| Crystal | Space group | Case | Functional | Remark | Result | observed |
|---|---|---|---|---|---|---|
| hexagonal BP | P6₃/mmc | - | DFT-r2SCAN | doubtful: so small a gap may close between the k-points | calculated band gap 0.02 eV | BP (phase not stated): band gap = 2.1 eV (indirect, approximate) |
| tetragonal NbAs (110) surface | I4₁md | 8.5 Å film | DFT (LDA) | - | surface energy σ 2.27 J m-2 | - |
| MgCaO2 | R-3m | (10-10) surface, 5.5 Å film | PBE+D3(BJ) | doubtful: it includes the strain energy of another functional's geometry | surface energy σ 2.20 J m-2 | - |
| orthorhombic MgZnO₂ (100) surface | Pmn2₁ | 9.8 Å film | DFT-PBE | - | CBM depth below vacuum 3.56 eV | - |
| In4Te2SeS | - | sheet | DFT-PBE | - | formation energy -0.42 eV per atom | - |
| monoclinic Si₅C₄Ge | Cm | V_C (q = 0) defect (site 3 of 4), 30-atom cell | vdW-DF2 | - | density of electronic states g(E) within roughly 0.4 eV on either side of the Fermi level 0.096 states/eV per atom | - |
| hexagonal BaTaS₃ (101̄0) surface | P6₃/mmc | 5.9 Å film | DFT-PBEsol | - | mean NN distance 2.602 angstrom; film thickness t from the outermost nuclear positions 4.016 angstrom; minimum interatomic distance 2.455 angstrom | - |
| rutile-type IrO₂ | - | Br_O defect, 1 in 16 | DFT-PBE | - | density of electronic states g(E) within roughly 0.4 eV on either side of the Fermi level 0.515 states/eV per atom | - |
| tetragonal TiNiSi₄ | P4/mmm | Co_Ni defect, 1 in 4 | DFT-r2SCAN | - | lattice constant a 3.561 angstrom; c 6.888 angstrom; mean dopant–neighbour distance over the 8 closest atoms 2.313 angstrom; relative change in volume per atom -0.041 % | - |
| orthorhombic Ge₂Si (001) surface | Cmcm | 6.6 Å film, hydrogen-capped | DFT-PBE | - | surface formation energy with respect to the bulk and H₂ molecules 0.222 J m-2 | - |
| trigonal CoNi₂Si₆ (101̄0) surface | P3̄m1 | 13.2 Å film | revPBE | - | work function Φ 4.52 eV | - |
| tetragonal BaSrZr₂O₆ | P4/mmm | - | HSE06@PBE | - | calculated band gap 5.09 eV | - |
| orthorhombic GaAl₅P₆ | C222 | V_P (q = 0) defect (next to 3 Al and 1 Ga), 24-atom cell | DFT-PBE | - | calculated energy gap between occupied and unoccupied states 0.000 eV | - |
| Ga₂TeSe | - | 2D sheet | PBE+D3(BJ) | doubtful: it includes the strain energy of another functional's geometry | formation energy -0.36 eV per atom | - |
| trigonal CaZnO₂ | P3m1 | Ag_Ca defect (site 1 of 3), 1 in 12 | DFT-r2SCAN | - | substitutional energy 6.49 eV | - |
| cubic TiNbCo₄ | F4̄3m | Ru_Co defect, 1 in 16 | r2SCAN+rVV10 | doubtful: it includes the strain energy of another functional's geometry | substitutional energy -0.11 eV | - |
| V3B4 | Immm | (100) surface, 5.9 Å film | DFT-PBEsol | - | mean NN distance 1.930 angstrom; film thickness t from the outermost nuclear positions 4.529 angstrom; minimum interatomic distance 1.715 angstrom | - |
| trigonal ZnCd₂Se₂Te (112̄0) surface | P3m1 | 8.8 Å film | DFT-r2SCAN | - | CBM depth below vacuum 3.98 eV | - |
| ZrSn3S8 | C2/m | sheet, 1 layer | SevenNet-l3i5+D3(BJ) (machine-learned potential) | - | cleavage energy E_cl 0.35 J m-2 | - |
| β-FeB | Pnma | (010) surface, 8.8 Å film | DFT-PBEsol | - | surface energy σ 3.49 J m-2 | - |
| rhombohedral WTiC₂ | R3̄m | V_Ti (q = 0) defect, 28-atom cell, from the pure elements | LAK | doubtful: it includes the strain energy of another functional's geometry | defect formation enthalpy ΔH_f 4.32 eV | - |
| monoclinic HgZn₃S₄ (010) surface | Cm | 5.8 Å film | LAK | - | E_vac − E_VBM 6.36 eV | - |
| hexagonal MnIrGe₂ | P6/mmm | - | MACE-MPA-0 (machine-learned potential) | - | formation energy -0.07 eV per atom | - |
| Ru | Fm-3m | (111) surface, 8.7 Å film | DFT-PBE | - | density of electronic states g(E) within roughly 0.2 eV on either side of the Fermi level 1.574 states/eV per atom | - |
| NaLiO4 | P2/m | (110) surface, 10.2 Å film | PBE+D3(BJ) | doubtful: it includes the strain energy of another functional's geometry | surface energy σ 0.37 J m-2 | - |
| gamma-InSe | R3m | sheet, 2 layers | PBE+D3(BJ) | - | E_vac − E_VBM 5.62 eV | - |
| NaCrSe₂ | - | (112̄0)-oriented film, about 8 Å thick (on the ordered crystal's own axes), with Cu for the outermost Na | PBEsol+U | - | magnetic moment per atom 0.75 μB per atom | - |
| trigonal SnSi₂Ge₃ | P3m1 | V_Sn (q = 0) defect, 24-atom cell, from the pure elements | DFT (LDA) | doubtful: it includes the strain energy of another functional's geometry | defect formation enthalpy ΔH_f 2.01 eV | - |
| zincblende SiGe (110) surface | - | 9.8 Å film, hydrogen-capped | optB88-vdW | - | CBM depth below vacuum 3.42 eV | - |
| orthorhombic SiSe2 | Ibam | neutral Se vacancy, under +1.5% of biaxial strain in the (100) plane, 36-atom cell, Se-rich | PBEsol+D3(BJ) | doubtful: it includes the strain energy of another functional's geometry | defect formation enthalpy ΔH_f 2.29 eV | - |
| HgZnSeS | P3m1 | - | PET-OMAD-S (machine-learned potential) | - | volume 23.7 Å^3/atom | - |
| monoclinic WMoS₂Se₂ | Pm | - | DFT-r2SCAN | - | calculated largest energy gap near the Fermi level 0.942 eV; calculated energy gap between occupied and unoccupied states 0.942 eV | WMoS2Se2 (alloy, P63/mmc): optical gap = 1.74 eV (nanostructure, UV-Vis absorbance) |